First-principles data

- 1T-PtS$_{2}$ (space group P-3m1, #164), Fe$_{\mathrm{Pt}}$, 1 out of 9: OFR2 (remark: doubtful: the moment doesn't fit the electron count, so bands are partly filled on this k-mesh) total spin magnetic moment of the cell 1.478 μB, maximum local spin moment 1.285 μB
- LiLa$_{2}$O$_{3}$H(010) (space group Immm, #71), 3.7 Å thick film: DFT-PBEsol specific surface energy 0.9 J m⁻²
- CuCdGaS3 (space group Cm): DFT-HSE06 a 12.92 Å, b lattice parameter 3.866 Å, c 5.577 Å, theoretical density 4.511 g/cm^3, ⟨d$_{NN}$⟩ 2.324 Å, β angle of the conventional unit cell 115.4 °
- InTeS(001) (space group Cmcm, #63), 14.2 Å thick film: mBEEF (remark: doubtful: it includes the strain energy of another functional's geometry) specific surface energy 0.2 J m⁻²
- Y3GaO (space group Cmcm), Cd substituting for Ga, 1 in 6: DFT-PBEsol DOS near E$_{F}$ (about ±0.4 eV) 0.729 states/eV per atom
- Fe2P-type MnFeP, V$_{\mathrm{P}}^{0}$ (next to 3 Fe and 6 Mn), 27-atom host supercell, chemical potentials taken from the elemental phases: PET-OMat-S (machine-learned potential) (remark: doubtful: it relaxed to a cell whose proportions differ from the given one's by over 8%) E$_{f}$ 3.4 eV
- SrCaSe3S (space group Aem2): WC (remark: doubtful: it includes the strain energy of another functional's geometry) alloy formation enthalpy from the P4/nbm parent compounds SrCaSe$_{4}$ and SrCaS$_{4}$ 12.21 meV/atom
- YAu3Ga2 (space group C2/m), (100) surface, 15.2 Å film: DFT-HSE06 calculated band-gap energy 0.0 eV
- Co$_{2}$Ge (space group P4/nmm, #129): DFT (LDA) net magnetization 0.7 μB/atom
- KEuSiS4 (space group P21/m), neutral Si vacancy, 28-atom cell, from the pure elements: DFT-PBEsol E$_{f}$ 3.5 eV
- Cr3Si-type Nb$_{3}$Al: rSCAN calculated band-gap energy 0.0 eV; vs expt.: band gap = 0 eV (a metal, no gap)
- Ge$_{2}$Si$_{3}$C$_{3}$ (space group Pm, #6), B$_{\mathrm{C}}$ (site 1 of 3), 1 out of 12: DFT (LDA) (remark: doubtful: it includes the strain energy of another functional's geometry) energy of substitution -0.8 eV
- NiCuAl2 (space group Fm-3m), (110) surface, 4.1 Å film: DFT-r2SCAN (remark: doubtful) DOS near E$_{F}$ (about ±0.2 eV) 0.309 states/eV per atom
- MoSi2-type Ti$_{2}$Pd, Y$_{\mathrm{Pd}}$, 1 out of 9: DFT-r2SCAN a 3.165 Å, c 9.782 Å, average nearest-neighbor distance at the 8-coordinate dopant site 2.857 Å, volume change per atom 2.510 %
- SnWMoS$_{6}$ (space group Cm, #8): r2SCAN+rVV10 (remark: doubtful: it includes the strain energy of another functional's geometry) formation enthalpy -0.6 eV atom⁻¹
- Pb2ZrTiO6 (space group Cm), H substituting for O (next to 2 Zr), 1 in 18: optPBE-vdW (remark: doubtful: it includes the strain energy of another functional's geometry) energy of substitution 4.9 eV